First-principles data

[DFT-LDA] Hf2Pb2C [R-3m]: formation energy = -0.50 eV/atom
[r2SCAN meta-GGA] In3N2As [I-4m2]: theoretical bandgap = 0.00 eV
[vdW-DF2] silver indium diselenide [P42/m], ε = +1% along [100], all other strain components zero: me* = 0.40 m_e
[HSE06 hybrid DFT] Al4AsSb3 [Cm], on the lattice of Al4PSb3: theoretical lowest direct band-gap energy E_dir = 1.153 eV
[HSE06 hybrid DFT] Ba2Cu2Cd2Te5 [C2/m]: volume per atom = 31.9 Å³/atom
[rVV10] GeBi2Te4 [R-3m], uniaxial strain ε = -2.4% along [11-20]: harmonic average of the effective mass of holes over crystal directions = 0.111 m_e, strain energy Es = 3.247 meV per atom, uniaxial tensile stress (negative in compression) = -1.282 GPa
[N12] Ta3Co3Al2 [R32]: formation energy = -0.23 eV/atom
[DFT (PBEsol)] D022 VPd3 [I4/mmm]: volume per atom = 14.0 Å³/atom; vs measured: volume 14.34 Å³/atom (diffraction)
[PET-MAD-S 1.6 (machine-learned potential)] Cs4TlSb3 [Pmm2]: Hill shear modulus = 6.59 GPa, E_Hill = 16.97 GPa, isotropic Poisson ratio (VRH) = 0.288, polycrystalline P-wave velocity = 2.159 km/s, aggregate shear-wave velocity VS = 1.178 km/s, Debye temperature from elastic wave velocities = 107.5 K
[PET-OMat-S (machine-learned potential)] Ti4PbSiN2 [P-6m2]: Hill shear modulus = 72.46 GPa, E_Hill = 186.8 GPa, c11 = 227.2 GPa, c12 = 89.63 GPa, c13 = 111.4 GPa, c33 = 256.3 GPa
[DFT-LDA] LaY2RhPd2Si3 [Amm2]: N(E) within ~0.2 eV of EF = 0.422 states/eV per atom
[r2SCAN meta-GGA] cubic BZO: unit cell dimension a = 4.205 Å, theoretical density = 6.176 g/cm^3, average nearest-neighbour interatomic distance = 2.277 Å, shortest Zr nearest-neighbour distance = 2.103 Å, maximum first-shell Zr–neighbour separation r_max = 2.103 Å; vs measured: a = 4.185 Å (cubic), density 6.26 g/cm³ (cubic, theoretical (X-ray) density)
[DFT-LDA] ordered CsHgBrI1.5Cl0.5 [Pm], ε = +1.6% along [001], all other strain components zero (remark: doubtful: the cell may not be fully relaxed): theoretical lowest direct band-gap energy E_dir = 2.292 eV
[DFT (PBEsol)] WCr10 [C2/m], under biaxial strain of -0.5% in the (010) plane: volume per atom = 11.5 Å³/atom
[SevenNet-l3i5 (machine-learned potential)] MgTiBr6 [R-3]: Hill shear modulus = 13.21 GPa, E_Hill = 32.61 GPa, c11 = 33.52 GPa, c12 = 6.94 GPa, c13 = 15.82 GPa, c33 = 46.44 GPa
[r2SCAN meta-GGA] NaBa3Ta2O9 [P-3m1]: N(E) within ~0.4 eV of EF = 0.641 states/eV per atom
[HSE06 hybrid DFT] Au3InSb2 [Cmcm]: theoretical bandgap = 0.00 eV
[r2SCAN+SOC] CaTiN2 [I41/amd] (remark: doubtful: it includes the strain energy of another functional's geometry): formation energy = -1.43 eV/atom
[MS-B86bl] AsOF [P21]: harmonic average of the effective mass of holes over crystal directions = 1.764 m_e
[DFT (PBEsol)] Ga3Al2N2Sb3 [I-4m2] (remark: without LO-TO splitting): highest Γ-point phonon frequency = 513 cm⁻¹
[HSE06 hybrid DFT] silicon dioxide [Ama2]: theoretical lowest direct band-gap energy E_dir = 7.477 eV; vs measured: SiO2 (P42/mnm): optical gap 8.75 eV (single crystal, 290 K, optical absorption threshold)
[HSE06 hybrid DFT] cubic perovskite strontium ferrate(IV), ε_biax = +2% in the (111) plane, all other strains zero: N(E) within ~0.2 eV of EF = 0.070 states/eV per atom, degree of spin polarisation around EF = 99.99 %, largest on-site spin moment = 3.732 μB; vs measured: SrFeO3 (Pm-3m): ordered moment 2.96 μB (for Fe, at 2 K, by neutron diffraction, on a single crystal)
[PET-OMAD-S (machine-learned potential)] ordered CdSn0.5Si0.5As2 [Aem2]: bulk elastic modulus = 57 GPa
[PET-MAD-S 1.6 (machine-learned potential)] WGaCl6 [F-43m]: volume per atom = 27.8 Å³/atom
[PET-MAD-S 1.6 (machine-learned potential)] silver(I) arsenate [P-43n]: volume per atom = 14.5 Å³/atom; vs measured: volume 14.31 Å³/atom (diffraction)
[MS2] orthorhombic calcium zirconium oxide: theoretical bandgap = 4.37 eV
[DFT (PBEsol)] 87R-silicon carbide [R3m], under biaxial strain of -1.2% in the (11-20) plane: theoretical lowest direct band-gap energy E_dir = 2.972 eV; vs measured: unstrained SiC (cubic, F-43m): smallest direct gap 6.0 eV (300 K)
[r2SCAN meta-GGA] BaSrFeSbO6 [F-43m]: theoretical density = 6.401 g/cm^3, average nearest-neighbour interatomic distance = 2.162 Å, unit cell dimension a = 8.028 Å, average nearest-neighbor distance at the 6-coordinate Fe site = 2.025 Å
[HSE06 hybrid DFT] stannite CZGSe, uniaxial strain ε = +2% along [110]: volume per atom = 22.3 Å³/atom; vs measured: unstrained Cu2ZnGeSe4 (I-42m): volume 21.73 Å³/atom (diffraction)
[r2SCAN meta-GGA] Cd3MgS2Te2 [Pmm2], -1.6% biaxial strain in the (100) plane: me* = 0.15 m_e
[rVV10] Zr2NbPtS8 [Imm2]: N(E) within ~0.4 eV of EF = 0.418 states/eV per atom
[HSE06 hybrid DFT] PbCdSe2 [P4/mmm]: N(E) within ~0.2 eV of EF = 0.090 states/eV per atom